Calculated properties

| formula | symmetry | system | theory | remark | result | experiment |
|---|---|---|---|---|---|---|
| ZrCuNaSe3 | Cmcm | on the lattice of NaCuZrS3 | r2SCAN meta-GGA | - | mean distance to the nearest neighbour 2.505 Å; mean distance from the Se site to its first shell of neighbours 2.381 Å | - |
| PbP | P-3m1 | - | optB88-vdW | - | density of states within about 0.2 eV of the Fermi level 0.636 states/eV per atom; mean Fermi velocity 6.923 10⁵ m/s; elastic constant C11 89.64 GPa; elastic constant C12 49.72 GPa; elastic constant C13 25.75 GPa; elastic constant C33 51.44 GPa | - |
| HfRu6Ge4 | P-6m2 | - | DFT (PBEsol) | - | lowest optical phonon at the zone centre (negative if imaginary) 50.41 cm⁻¹ | - |
| SnKRbCl6 | I-4 | - | HSE06 hybrid DFT | doubtful | hole mass (harmonic mean over directions) 2.052 m_e | - |
| Ag8SbP2 | C2/m | - | HSE06 hybrid DFT | - | calculated band gap 0.00 eV | - |
| Sn2AuCuCa | P1 | - | DFT (PBEsol) | - | volume 22.4 Å³ per atom | - |
| MnCu3Te4 | P-43m | - | PET-OMat-S (machine-learned potential) | - | elastic constant C44 10.98 GPa; Poisson's ratio (Hill average) 0.276; longitudinal speed of sound in a polycrystal 2.293 km/s; transverse speed of sound in a polycrystal 1.276 km/s; elastic Debye temperature 142.9 K | - |
| K2Cd2STeSe | Cm | - | DFT (PBEsol) | - | formation energy -0.81 eV per atom | - |
| GaAl2Sb3 | P3m1 | P3m1 order with 17% unlike pairs | PET-OMat-S (machine-learned potential) | - | volume 30.2 Å³ per atom | - |
| trilithium vanadate | I-42m | - | DFT (PBEsol) | - | volume 10.5 Å³ per atom | Li3VO4 (Pmn21): volume 10.65 Å³/atom (diffraction) |
| Pt3Y2Mg2 | R-3m | - | PET-OMat-S (machine-learned potential) | - | formation energy -0.97 eV per atom | - |
| IrBa | Cmcm | - | OFR2 | - | density of states within about 0.2 eV of the Fermi level 0.543 states/eV per atom; energy relative to the R-3m structure 14.51 meV/atom | - |
| LaSeCl | Pmmn | - | vdW-DF-C09 | doubtful | hole mass (harmonic mean over directions) 0.754 m_e | - |
| cadmium gallium oxide | P-42m | - | DFT (PBEsol) | - | shear modulus (Hill average) 29.35 GPa; Young's modulus (Hill average) 79.88 GPa; elastic constant C11 112.7 GPa; elastic constant C12 98.21 GPa; elastic constant C13 72.41 GPa | - |
| rocksalt titanium monocarbide | - | - | r2SCAN meta-GGA | - | volume 10.2 Å³ per atom | volume 10.13 Å³/atom (diffraction) |
| Sn2AlCo2 | P-3m1 | - | BLYP | - | density of states within about 0.2 eV of the Fermi level 0.487 states/eV per atom | - |
| In3Au3Pd2 | P-62m | - | MACE-MPA-0 (machine-learned potential) | - | bulk modulus 82 GPa | - |
| Zn2CdMgO4 | I-4m2 | - | DFT (PBEsol) | doubtful: the gap is so narrow that the bands may be inverted | hole mass (harmonic mean over directions) 0.683 m_e | - |
| GaFeMnNb | P-43m | on the lattice of VMnFeGa | DFT (PBEsol) | doubtful | magnetic moment 0.22 μB per atom | - |
| Ta3W2Nb3 | Imm2 | at 4 GPa | r2SCAN meta-GGA | - | calculated band gap 0.00 eV | - |
| Ga3InP2Sb2 | Cmm2 | -3% uniaxial strain along [100] | r2SCAN meta-GGA | doubtful: the gap is so narrow that the bands may be crossed or inverted | calculated band gap 0.04 eV | - |
| CuCsF6 | R-3 | +1% biaxial strain in the (10-10) plane | HSE06 hybrid DFT | - | electron effective mass 3.48 electron masses | - |
| diiron silicide | P-3m1 | +1.6% uniaxial strain along [0001] | OFR2 | - | magnetic moment 0.67 μB per atom | - |
| Ir5Ta | C2/m | - | r2SCAN meta-GGA | - | volume 14.7 Å³ per atom | - |
| Nb3TiS4Se4 | P3m1 | - | HSE06+D3(BJ) | - | density of states within about 0.4 eV of the Fermi level 0.191 states/eV per atom; spin polarisation near the Fermi level -51.11 %; largest spin moment on one atom 0.566 μB | - |
| Cu2BaSi | Pmmn | - | r2SCAN meta-GGA | - | volume 21.1 Å³ per atom | - |
| GeSeTe | Immm | - | r2SCAN+D3(BJ) | - | longest distance from Te to its first shell of neighbours 2.597 Å | - |
| Ni2PdLu3 | P4/mmm | +2% biaxial strain in the (100) plane | r2SCAN meta-GGA | - | volume 18.8 Å³ per atom | - |
| CuNi3Fe2 | P4/mmm | +1.5% biaxial strain in the (110) plane | OFR2 | - | density of states within about 0.2 eV of the Fermi level 0.681 states/eV per atom; spin polarisation near the Fermi level -47.20 %; largest spin moment on one atom 2.651 μB | - |
| C7H5IO2 | P21 | at 3 GPa | HSE06+D3(BJ) | doubtful | electron effective mass 3.22 electron masses | - |
| Sn3GeSe4 | P2/c | - | rMS-RPBEl | - | volume 26.1 Å³ per atom | - |
| Mn6Te5S | R3 | +0.8% uniaxial strain along [11-20] | DFT-LDA | - | magnetic moment 0.00 μB per atom | - |